Crystal & Symmetry & System & Method & Calculated bandgap energy [eV] & experimental value \\
\hline
Ga4Al3P2As5 & Imm2 & at 2 GPa & HSE06 & 2.1 & - \\
monoclinic InB$_3$N$_4$ & Cm, #8 & - & PBEsol & 0.6 & - \\
monoclinic Mg$_2$Pb$_4$I$_{11}$Br & Pm, #6 & - & LDA & 2.2 & - \\
ZnCoSe2 & P-4m2 & - & HSE12s & 2.8 & - \\
Mg4ZnS5 & R3m & -1.5% uniaxial strain along [11-20] & LDA & 2.6 & - \\
rhombohedral TlBiSTe & R3m, #160 & - & ωB97X & 4.4 & - \\
tetragonal NbCoNi$_2$Al$_4$ & P4/mmm, #123 & - & MS-B86bl & 0.0 & - \\
SiCl3 & R-3 & -0.8% biaxial strain in the (0001) plane & HSE06+D3 & 6.4 & - \\
Cs2ScAgF6 & Fm-3m & - & HSE06 & 5.7 & - \\
hexagonal Pt$_2$Si$_3$ & P6$_3$/mmc, #194 & at a pressure of 8 GPa & M06-SX & 0.0 & - \\
CuSbS2 & Pnma & at 3 GPa & M08-HX & 4.4 & CuSbS2 (Pnma) at ambient pressure: band gap 1.5 eV \\
AuZnGa2 & Cmcm & - & r²SCAN+SOC & 0.0 & - \\
trigonal Cd$_6$SSe$_4$Te & P3m1, #156 & - & r²SCAN & 0.0 & - \\
trigonal SrCaNI & P$\bar{3}$m1, #164 & - & DD-PBE0 & 3.2 & - \\
monoclinic zinc tantalate & C2, #5 & -2.4% isotropic strain within the (001) plane & LAK & 4.7 & unstrained ZnTa2O6 (Pbcn): band gap 4.36 eV \\
zinc-blende mercury selenide & F$\bar{4}$3m, #216 & - & MS0 & 0.0 & band gap 0.0 eV (zero-gap material) \\
hexagonal Zn$_2$WMoN$_4$ & P$\bar{6}$m2, #187 & - & B3LYP & 1.4 & - \\
orthorhombic Rh$_5$Ni & Cmmm, #65 & - & LDA & 0.0 & - \\
tetragonal Hf$_4$Pd$_4$TlInSb$_2$ & I$\bar{4}$, #82 & - & MN12-SX & 0.7 & - \\
Zr3VS3Se5 & P3m1 & - & rev-vdW-DF2 & 0.0 & - \\
wolframite-type nickel molybdate & - & -3% biaxial strain in (001), no Poisson relaxation & HSE06 & 2.7 & unstrained NiMoO4 (P2/c): band gap 1.7 eV (polycrystal, 295 K, optical reflectance edge) \\
orthorhombic Cs$_2$AuBi & Cmcm, #63 & - & HSE06 & 1.3 & - \\
tetragonal Y$_2$MnPt$_9$ & I4/mmm, #139 & cell parameters taken from Sc$_2$MnPt$_9$ & r²SCAN & 0.0 & - \\
rhombohedral Mg$_3$WO$_6$ & R3, #146 & - & LDA+U & 3.2 & - \\